With DFT (PBE), we obtain for Ga substituting for Si in 3C-SiC [F-43m] (1 in 16) a lattice constant a of 4.398 Å, an average distance from the dopant site to its 4 nearest neighbors of 2.015 Å and a volumetric strain based on volume per atom of 1.270 %.
With HSE06 hybrid DFT, we obtain for the (100) surface of ZrS2 [Pca2_1, orthorhombic] (9.6 Å thick) an electron affinity of 2.73 eV.
With DFT-LDA, we obtain for ordered In0.5Ga0.5S [R3m, rhombohedral] a reciprocal of the direction-averaged inverse hole effective mass of 0.254 m_e.
Calculations on LuGaO3 [R3c] with DFT (PBEsol) (remark: doubtful) yield a reciprocal of the direction-averaged inverse hole effective mass of 7.274 m_e.
Calculations on a neutral Va_Al center (site 2 of 2) in ordered In0.2Ga0.4Al0.4As [Imm2, orthorhombic] (calculated in a cell of 30 atoms) with revTPSS yield a calculated largest E_g near the Fermi energy of 0.700 eV and a calculated E_gap (HOMO-LUMO) of 0.000 eV.
With PBE+D3, we obtain for a sheet of LaOBiS2 [P4/nmm] (2 layers) a calculated minimum direct energy gap of 0.672 eV. Experimentally, bulk LaOBiS2 (layered BiS2-type, P4/nmm) has a band gap of 1.1 eV (ceramic, 300 K, ultraviolet photoemission).
Calculations on the (001) surface of NbPSe [Immm] (6.2 Å film) with DFT (PBE) yield a calculated bandgap energy of 0.00 eV.
Calculations on a P_Te center (site 1 of 6) in a sheet of BiSb3Te6 (1 of 12 replaced) with DFT (PBEsol) (remark: doubtful: it includes the strain energy of another functional's geometry) yield a ΔE_sub of 1.19 eV.